Simulation summary

Compound & Symmetry & Case & Theory & Calculated band gap [eV] & observed \\
\hline
AuBGeO4 & I-4, tetragonal & - & HSE06 & 2.1 & - \\
BiSbTe3 & P21/m, monoclinic & - & PBE0 & 1.4 & - \\
Mg3Hg2Te5 & R3m, rhombohedral & - & SCAN0 & 1.8 & - \\
Ca3AlO4F & I4/mcm, tetragonal & - & HSE06 & 6.4 & - \\
Ba2VO4 & I4/mmm, tetragonal & (100) biaxial strain, ε = +3% & HSE06 & 2.3 & - \\
ThSiSe & I4/mmm, tetragonal & - & optB88-vdW & 0.0 & - \\
Na2AlGaS4 & I-4, tetragonal & - & HISS & 4.8 & - \\
nickel(II) telluride (NiTe) & R-3m, rhombohedral & uniaxial strain ε = -2% along [1-100] & r2SCAN & 0.0 & - \\
yttrium monocarbide (YC) & R-3m, rhombohedral & - & HSE06 & 0.0 & - \\
AgP2 & P21/c & - & GW (G0W0@PBEsol) & 1.0 & - \\
Cu2ZnSnSe4 & I-42m & -2% biaxial strain in the (110) plane & HISS & 1.1 & unstrained Cu2ZnSnSe4 (I-4): band gap = 1.0 eV (direct) \\
La2Se3 & R-3c & - & LDA (VWN) & 2.2 & La2Se3 (I-43d): band gap = 2.3 eV \\
TiNiSb & P4/nmm, tetragonal & - & HISS+SOC & 0.0 & - \\
NaLiCuPS4 & I-4, tetragonal & (001) biaxial strain, ε = -1.6% & HSE06 & 3.3 & - \\
Ag2B2SeTe3 & C2 & +3% biaxial strain in the (001) plane & HSE06 & 1.8 & - \\
Zr3SeS2 & R32, rhombohedral & - & LDA & 0.0 & - \\
scandium vanadate (ScVO4) & P2/c, monoclinic & at a pressure of 3 GPa & r2SCAN & 2.2 & ScVO4 (I41/amd) at ambient pressure: optical gap = 3.49 eV (77 K, lowest band of the luminescence excitation spectrum) \\
zinc germanate (Zn2GeO4) & Imma, orthorhombic & same cell size and shape as Zn2ZrO4 & r2SCAN & 1.4 & unstrained Zn2GeO4 (R-3): band gap = 4.9 eV (300 K) \\
zinc orthotitanate (Zn2TiO4) & P-3m1, trigonal & - & CAM-B3LYP & 7.9 & Zn2TiO4 (cubic inverse spinel, Fd-3m): optical gap = 3.44 eV (direct Tauc plot, phase assigned within multiphase powder, diffuse reflectance Tauc plot) \\
NaHI2 & I4/mcm, tetragonal & - & DD-r2SCANH & 5.2 & - \\
CoNiAgCu & Pmm2, orthorhombic & - & PBEsol+DMFT & 0.0 & - \\
Ba2GeS2Se2 & P21/m, monoclinic & - & WC & 1.8 & - \\
BAlAs2 & Pmm2, orthorhombic & (001) biaxial strain, ε = -1.5% & SCAN+rVV10 & 0.4 & - \\
MoSiC2 & Pmn21, orthorhombic & - & PBEsol+DMFT & 0.0 & - \\